Calculated properties

We ran PBEsol on the (11-20) surface of Cd2PCl (space group R3m) (4.3 Å film) and found that its theoretical bandgap is 2.00 eV.

We ran PBE on Be$_{2}$CaGe$_{2}$(100) surface (space group #129) (slab thickness = 4.0 Å) and found that its vacuum work function is 3.80 eV.

We ran PBE0@PBE on 3R-MoTe2 (space group R3m) and found that its theoretical bandgap is 1.75 eV. In the lab, MoTe2 (2H, P63/mmc) shows a band gap of 0.88 eV (300 K, infrared measurement at ambient conditions).

When a neutral N vacancy (site 2 of 6) in Sc2InAl3N6 (space group Amm2) (24-atom cell, from the pure elements) is calculated with PBEsol (remark: doubtful: it includes the strain energy of another functional's geometry), the E$_{form}$ is 3.01 eV.

We ran RPBE on NbTiO$_{4}$(100) surface (space group #119) (slab thickness = 3.9 Å) and found that its density of states within about 0.2 eV of the Fermi energy is 0.360 states/eV per atom.

We ran PBEsol on PtIrGe$_{2}$(100) surface (space group #31) (slab thickness = 7.4 Å) and found that its specific surface energy is 1.78 J/m^2.

We ran PBE0 on a neutral sulfur antisite on the molybdenum site in 2H-MoS$_{2}$ (space group #194) (biaxial ε$_{∥}$ = +1% on (0001), 24 atoms/cell) and found that its theoretical electronic gap between occupied and empty levels is 1.150 eV.

We ran PBE on titanium-site silicon in TiZr$_{2}$HfO$_{8}$ (space group #6) (site fraction 1/4) and found that its lattice constant a is 5.649 Å, its cell length b is 3.415 Å, its length of lattice vector c is 6.468 Å, its mean distance between the dopant and its 7 nearest neighbours is 2.035 Å and its relative variation of the volume per atom is 2.485 %.